Benchmark for KBrF4 (I4/mcm)

Formation energy: calculated: PBE0 -1.64 eV/atom; GGA-PBEsol -1.741 eV/atom; HSE06+D3 -1.683 eV/atom; GGA-PBE -1.673 eV/atom; r2SCAN+U -1.758 eV/atom; PET-MAD-S 1.6 (machine-learned potential) -1.799 eV/atom; HSE -1.636 eV/atom; r²SCAN -1.744 eV/atom; r2SCAN+rVV10 -1.779 eV/atom | experiment: -967.4 kJ/mol, or -1.671 eV/atom (formation enthalpy, quoted from Shagalov's 2010 dissertation)
Lattice constant a: calculated: GGA-PBEsol 6.171 Å; HSE 6.261 Å; r²SCAN 6.142 Å | experiment: 6.174 Å (KBrF4 type)
Lattice constant c: calculated: HSE 11.2 Å; GGA-PBEsol 11.11 Å; r²SCAN 11.06 Å | experiment: 11.1 Å (powder neutron diffraction); 11.103 Å (KBrF4 type); 11.051 Å (single crystal, 100 K, single-crystal X-ray diffraction)
Volume: calculated: GGA-PBE 19.04 Å³/atom; PET-MAD-S 1.6 (machine-learned potential) 17.47 Å³/atom; GGA-PBEsol 17.63 Å³/atom; PET-OMAD-S (machine-learned potential) 17.78 Å³/atom; r2SCAN+U 17.54 Å³/atom; HSE06+D3 17.44 Å³/atom; LDA 15.91 Å³/atom; optB88-vdW 17.67 Å³/atom; r2SCAN+rVV10 16.99 Å³/atom; PBE0 18.34 Å³/atom; HSE 18.34 Å³/atom; r²SCAN 17.54 Å³/atom | experiment: 17.63 Å³/atom (diffraction); 17.61 Å³/atom (diffraction)
Highest zone-center phonon (calculated without LO-TO splitting): calculated: GGA-PBEsol 511.1 cm⁻¹; r2SCAN+rVV10 518 cm⁻¹; PET-OMAD-S (machine-learned potential) 508 cm⁻¹; r²SCAN 514 cm⁻¹ | experiment: 530 cm⁻¹ (Raman spectroscopy)